HISS predicts that intermetallic TaRhCu2Ni2 [Imm2] has a mean density of states in a window of roughly ±0.2 eV centred on EF of 0.414 states/eV per atom.

PBEsol gives intermetallic WAg [Pm-3m] (at 12 GPa) a calculated band gap of 0.0 eV.

PBEsol predicts that MnCo3Pt2Ni2 [P-4m2] has a B0 of 213 GPa.

BEEF-vdW predicts that IrRuO3 (iridium ruthenium oxide) [Pm-3m] (remark: doubtful) has a magnetic moment of 0.3 μB per atom.

HSE06 predicts that PdCaBN [P4/nmm] (+3% biaxial strain in the (110) plane) has a half-trace of the in-plane stress tensor (compression negative) of 6.961 GPa.

As measured, unstrained SiO2 (C2221) has a volume of 15.08 Å³/atom (diffraction). non-SCC DFTB (tight binding) predicts that orthorhombic tridymite (SiO2) [C2221] (+1% uniaxial strain along [100]) has a volume per atom of 14 Å3/atom.

HSE06 predicts that intermetallic HfZr6In [Amm2] has a volume per atom of 23 Å3/atom.

SevenNet-l3i5 (machine-learned potential) gives intermetallic Hf4Ta4MnFe7 [P-43m] (remark: without LO-TO splitting) a highest-frequency Γ mode without LO–TO splitting of 253 cm-1.

PBEsol predicts that Hf2CSe MAX phase has a lowest zone-centre optic mode frequency (negative when imaginary) of 74.79 cm-1.

PBEsol predicts that Ir2PtCu [P4/mmm] has an elastic stiffness c13 of 243.9 GPa, an elastic stiffness c33 of 334.8 GPa, an elastic stiffness c44 of 170.0 GPa, a polycrystalline Poisson's ratio ν (Hill average) of 0.314, an aggregate compressional wave velocity VP of 4.835 km s⁻¹ and a transverse sound velocity vt of the polycrystalline aggregate of 2.517 km s⁻¹.

HSE06 gives SnPb6Si (tin lead silicide) [Amm2] a calculated band gap of 0.0 eV.

B3LYP gives Ca2BO3F [R-3c] a B0 of 54 GPa.